Calculated properties

tetragonal ordered Hf$_{0.5}$Ti$_{1.5}$MoPt (space group I4mm) ((110) plane strained biaxially by +2.4%) was studied in PET-OMat-S (machine-learned potential), where its lowest q = 0 optical phonon frequency ν$_{opt}$ (minus sign if imaginary) equals 63.65 cm⁻¹.
Ga3AlPAs3 (space group Pmm2) (+3% biaxial strain in the (001) plane) was studied in DFT (PBEsol) (remark: doubtful), where its static ε$_{r}$ equals 14.9.
monoclinic ordered Zr$_{0.5}$Ti$_{0.5}$AuAl (space group C2/m) was studied in DFT-LDA, where its DOS within ~0.4 eV of E$_{F}$ equals 0.810 states/eV per atom.
Cs2AlVTe4 (space group C2) was studied in PBEsol+SOC, where its highest spin magnetic moment among all atomic sites equals 1.937 Bohr magnetons and its largest absolute orbital contribution to an atom's magnetic moment equals 0.005 Bohr magnetons.
tetragonal Ta$_{4}$MnCo (space group I422) was studied in PET-OMat-S (machine-learned potential) (remark: without LO-TO splitting), where its highest optical phonon frequency at Γ equals 285 cm⁻¹.
Within PET-MAD-S 1.6 (machine-learned potential), RbKZnO2 (space group I4mm) is found to have a VRH shear modulus G of 9.90 GPa, a Young's modulus (Voigt–Reuss–Hill average) of 27.00 GPa, an elastic stiffness coefficient c$_{11}$ of 44.99 GPa, an elastic stiffness coefficient c$_{12}$ of 20.59 GPa, an elastic stiffness coefficient c$_{13}$ of 24.10 GPa and an elastic stiffness coefficient c$_{33}$ of 80.49 GPa.
Within DFT (r2SCAN), rhombohedral YAl$_{2}$CNO (space group R$\bar{3}$m) is found to have a theoretical density of 4.186 g/cm³, a mean nearest-neighbour distance of 1.993 Å, a unit cell dimension a of 3.354 Å, a unit cell dimension c of 45.17 Å and an average distance from the Y site to its 6 nearest neighbors of 2.380 Å.
monoclinic scandium(III) selenide (Sc$_{2}$Se$_{3}$) (space group P2$_{1}$/m) was studied in DFT (r2SCAN), where its mean high-frequency relative permittivity equals 7.735 and its long-wavelength refractive index n$_{∞}$ averaged over polarisation directions equals 2.781.
Within PBEsol+SOC, monoclinic Mn$_{2}$ReFeB$_{4}$ (space group Pm) is found to have a DOS within ~0.4 eV of E$_{F}$ of 0.598 states/eV per atom, a highest spin magnetic moment among all atomic sites of 2.194 Bohr magnetons and a largest absolute orbital contribution to an atom's magnetic moment of 0.066 Bohr magnetons.
ScAlO3 (space group P21/m) was studied in DFT (r2SCAN), where its formation enthalpy equals -3.56 eV per atom.
Pb2SeS (space group P4/mmm) was studied in PET-OMAD-S (machine-learned potential), where its volume per atom equals 27.1 Å^3/atom.
Within r2SCAN+D3(BJ), tetragonal AuPt$_{3}$ (space group I4/mmm) is found to have a theoretical band-gap energy of 0.00 eV.
Within DFT (r2SCAN), monoclinic InGaBAs$_{3}$ (space group Cm) is found to have a volume per atom of 21.0 Å^3/atom.
Within DFT (r2SCAN), rhombohedral ordered Ga$_{1.5}$Al$_{0.5}$PBi (space group R3m) is found to have a DOS within ~0.2 eV of E$_{F}$ of 0.077 states/eV per atom.
L12 TiPd$_{3}$ ((001) plane strained biaxially by +2%, remaining dimensions unchanged) was studied in WC, where its lowest q = 0 optical phonon frequency ν$_{opt}$ (minus sign if imaginary) equals 122.0 cm⁻¹.
tetragonal BaAcO2Br (space group #107) was studied in DFT (r2SCAN), where its volume per atom equals 25.5 Å^3/atom.
Within WC, trigonal CaMgPd$_{2}$Ga$_{2}$ (space group P$\bar{3}$m1) (remark: doubtful: it includes the strain energy of another functional's geometry) is found to have a formation enthalpy of -0.69 eV per atom.
Within hybrid DFT (HSE06), tetragonal calcium tungstate (CaWO$_{4}$) (space group I4$_{1}$/amd) (remark: doubtful: it includes the strain energy of another functional's geometry) is found to have a relative total energy (I41/a phase taken as zero) of 33.56 meV atom⁻¹.
Within DFT (r2SCAN), cubic ScAgZnAl (space group F$\bar{4}$3m) (remark: doubtful: the average over energy may be far from the value at the Fermi level itself, and can even change the other way) is found to have a DOS within ~0.2 eV of E$_{F}$ of 0.282 states/eV per atom.
monoclinic Li$_{2}$SiSe$_{2}$S (space group Cc) was studied in DFT (PBEsol) (remark: doubtful), where its electron band mass equals 0.46 m_0.
orthorhombic ScTi$_{2}$N (space group Cmmm) was studied in DFT (PBEsol), where its ρ(300 K) equals 25.8 uOhm cm.
hexagonal ScRh$_{3}$B$_{2}$ (space group P6/mmm) ([0001], [1$\bar{1}$00] shear strain component = +1.5%) was studied in DFT (r2SCAN), where its DOS within ~0.2 eV of E$_{F}$ equals 0.392 states/eV per atom, its ΔE vs. the undeformed cell equals 0.995 meV atom⁻¹ and its stress in shear equals 1.696 GPa.
cubic BaTaO$_{3}$ (space group Pm$\bar{3}$m) was studied in GAM, where its DOS within ~0.4 eV of E$_{F}$ equals 0.265 states/eV per atom.
cubic cadmium sulfide (space group F$\bar{4}$3m) (uniaxially strained by -1% along [001]) was studied in DFT (PBEsol) (remark: without LO-TO splitting), where its highest optical phonon frequency at Γ equals 234 cm⁻¹. Experimentally, CdS (F-43m) has a highest zone-centre phonon of 246 cm⁻¹ (film, 4.1 nm, 100 K, in situ resonant Raman).
trigonal Mg$_{3}$Cd$_{3}$Se$_{5}$Te (space group P3m1) (uniaxially strained by -1.6% along [0001]) was studied in DFT (PBEsol), where its volume per atom equals 27.9 Å^3/atom.
tetragonal MgNi$_{2}$Al (space group P4/mmm) was studied in DFT (r2SCAN), where its phonon-induced electrical resistivity parallel to the basal plane at room temperature equals 6.708 uOhm cm, its c-axis electron-phonon resistivity at room temperature equals 6.638 uOhm cm, its λ$_{e}$-ph equals 0.226 and its electron mean free path λ (300 K) equals 16.13 nm.
cubic rubidium magnesium chloride (RbMgCl$_{3}$) (space group Pm$\bar{3}$m) was studied in PET-OMAD-S+D3(BJ) (machine-learned potential), where its lowest q = 0 optical phonon frequency ν$_{opt}$ (minus sign if imaginary) equals 73.87 cm⁻¹.
tetragonal KCdAs (space group P4/nmm) was studied in DFT (r2SCAN), where its formation enthalpy equals -0.56 eV per atom.
Within MS0, orthorhombic CaSn$_{2}$ (space group Cmcm) is found to have a volume per atom of 27.4 Å^3/atom.
orthorhombic ordered Ba$_{0.25}$Sr$_{0.75}$S (space group Cmmm) was studied in r2SCAN+D4 (remark: doubtful), where its electron band mass equals 0.43 m_0.
hexagonal TaRu$_{7}$ (space group P$\bar{6}$m2) was studied in r2SCAN+D3(BJ), where its volume per atom equals 13.9 Å^3/atom.
tetragonal sodium tetraiodoindate (NaInI$_{4}$) (space group I$\bar{4}$) was studied in WC (remark: doubtful), where its orientationally averaged effective hole mass (harmonic average) equals 1.356 m_0.